{"formula": "LaMn2PdO6", "sg": "Immm", "xc": "DFT-r2SCAN", "E_form [eV atom⁻¹]": -2.20}
{"formula": "Co₂YBaO₅", "sg": "P4mm, No. 99", "xc": "r2SCAN+U", "remark": "the magnetic order is undecided", "net magnetic moment μ [μB/atom]": 0.25}
{"formula": "Zr5TiNi3", "sg": "Fmmm", "xc": "DFT-r2SCAN", "net magnetic moment μ [μB/atom]": 0.04}
{"formula": "HfNi2Be3", "sg": "P6/mmm", "case": "no spin", "xc": "DFT-r2SCAN", "theoretical E_gap [eV]": 0.00}
{"formula": "BeP₂O₆", "sg": "I4₁22, No. 98", "xc": "DFT-PBE", "theoretical E_gap [eV]": 5.83}
{"formula": "NaNH₂", "sg": "I4̄, No. 82", "xc": "DFT-r2SCAN", "volume per atom [A^3/atom]": 12.2, "observed": "NaNH2 (Fddd): volume = 11.79 Å³/atom (diffraction)"}
{"formula": "ilmenite-type MgNaCl₃", "xc": "DFT-r2SCAN", "volume per atom [A^3/atom]": 22.8}
{"formula": "Sn₂Ba₃Li₃As", "sg": "P6̄m2, No. 187", "case": "non-spin-polarized", "xc": "DFT-r2SCAN", "density ρ [g cm⁻³]": 4.48, "cohesive energy of the solid [eV atom⁻¹]": 2.99, "DOS at the Fermi level [per eV per atom]": 0.043}